Computed values

compound & space group & case & method & result & measured \\
\hline
Hg2Mg2Se3Te & P-4m2 & +0.8% biaxial strain in the (100) plane & DFT-HSE06 & calculated E_g^dir 0.916 eV; E_strain 0.862 meV per atom; average of the two in-plane principal stresses (tension taken as positive) 0.591 GPa & - \\
TiOsTe & F-43m & - & DFT-HSE06 & calculated E_g^dir 1.249 eV & - \\
BaCu₂P₄ & Fddd & - & DFT-HSE06 & calculated E_g^dir 1.128 eV & - \\
Cd₂Mg₂S₃Te & R3m & - & mBEEF & calculated E_g^dir 0.964 eV & - \\
SbS₂ & C2/m & +0.5% isotropic strain within the (001) plane & HSE06+D3(BJ) & calculated E_g^dir 1.120 eV; E_strain 0.356 meV per atom; average of the two in-plane principal stresses (tension taken as positive) 0.521 GPa & - \\
SrSbAsO₆ & P312 & at the lattice parameters of BaSbAsO₆ & mBJ & calculated E_g^dir 5.015 eV & - \\
Li₂GeO₃ & Cmc2₁ & - & DFT-HSE06 & calculated E_g^dir 5.699 eV & optical gap 6.0 eV \\
Pb5Se4Te & C2/m & -0.75% uniaxial strain along [001] & r2SCAN+rVV10 & calculated E_g^dir 0.707 eV & - \\
Al₂B₃N₄As & Imm2 & - & HISS & calculated E_g^dir 1.825 eV & - \\
vacancy-ordered double perovskite Cs₂GeCl₆ & - & - & evGW@r2SCAN & calculated E_g^dir 6.175 eV & - \\
TiSi2C3 & P3m1 & at 10 GPa & DFT (LDA) & calculated E_g^dir 1.085 eV & - \\
SiC & P-6m2 & -0.5% [11-20] uniaxial strain & ωB97X & calculated E_g^dir 7.363 eV & unstrained SiC (cubic, F-43m): smallest direct gap 6.0 eV (300 K) \\
MgZn₅S₅Se & P3m1 & at the lattice parameters of CdZn₅S₅Se & PBEsol+D3(BJ) & calculated E_g^dir 1.468 eV & - \\
GeO2 & I-4m2 & - & HSEsol & calculated E_g^dir 5.733 eV & GeO2 (rutile, P42/mnm): band gap 4.68 eV (10 K, optical absorption) \\
AgAuAl₂O₄ & P-6m2 & +1% [0001] uniaxial strain & DFT-HSE06 & calculated E_g^dir 2.845 eV & - \\
Ba₃NAs & P6₃/mmc & - & HISS & calculated E_g^dir 1.790 eV; m_h* (harmonic average over directions) 0.308 m_e & - \\
AlN & R3m & - & HSE12 & calculated E_g^dir 6.015 eV & AlN (F-43m): smallest direct gap 5.93 eV (film, spectroscopic ellipsometry) \\
Mg₃S₂Se & R3m & - & DFT-HSE06 & calculated E_g^dir 3.838 eV & - \\
Ca2MoO5 & C2 & at 9 GPa & DFT-PBEsol & calculated E_g^dir 3.073 eV & - \\
Sc₂GaAlN₄ & P2/m & +2% [100] uniaxial strain, lateral dimensions fixed & B3PW91 & calculated E_g^dir 2.687 eV & - \\
WMoO₆ & R3m & - & ωB97X & calculated E_g^dir 8.848 eV & - \\
CuAlGaS3Br & Cm & +3% shear strain between [001] and [010] & HISS & calculated E_g^dir 3.058 eV & - \\
MgHgZnTe₃ & Pmm2 & - & TM & calculated E_g^dir 0.857 eV & - \\
ScNbS₄ & C2/m & - & optB88-vdW & calculated E_g^dir 0.946 eV & - \\